Computed values

We ran GFN1-xTB (tight binding) on ZrSe3 (P21/m) (remark: doubtful: the gap is so narrow that the bands may be crossed or inverted) and found that its calculated band gap Eg is 0.04 eV. In the lab, it shows a band gap of 1.1 eV (single crystal, 295 K, optical absorption).
When SnMoS4 (Amm2) is calculated with r2SCAN+rVV10 (remark: doubtful: it includes the strain energy of another functional's geometry), the E_form is -0.46 eV per atom.
We ran HSE06 on WPt5 (P2/m) and found that its calculated band gap Eg is 0.00 eV.
When In2Al2N3As (Pm) is calculated with r2SCAN, the E_form is -0.48 eV per atom.
We ran HSE06 on In2TaNbO8 (P2) and found that its conduction-band effective mass is 1.11 m_0.
When TaFeIrZn (F-43m) is calculated with HSE06 (remark: doubtful: it includes the strain energy of another functional's geometry), the E_form is -0.26 eV per atom.
We ran HSE06 on Cs2HfF6 (Fm-3m) and found that its calculated band gap Eg is 9.30 eV.
When Ag2PtF6 (R-3) is calculated with PET-MAD-S 1.6 (machine-learned potential), the elastic constant C44 is 9.37 GPa, the ν (Hill average) is 0.371, the longitudinal wave speed cL in a polycrystal is 2.472 km/s, the transverse sound velocity vt of the polycrystalline aggregate is 1.120 km/s and the Debye temperature from elastic constants is 154.9 K.
When Mn3VSe8 (P-3m1) is calculated with HSE06 (remark: doubtful: it includes the strain energy of another functional's geometry), the E_form is -0.60 eV per atom.
When Cd3ZnTe4 (Amm2) (+3% uniaxial strain along [100], other dimensions held) is calculated with r2SCAN, the minimum optical phonon frequency ω_min at the Γ point (imaginary modes negative) is 31.68 cm-1.
We ran HSEsol on W2Ti2S7Se (P3m1) and found that its calculated band gap Eg is 0.00 eV.
We ran PBEsol+SOC on PrMn2SiGe (Cmcm) and found that its calculated band gap Eg is 0.00 eV.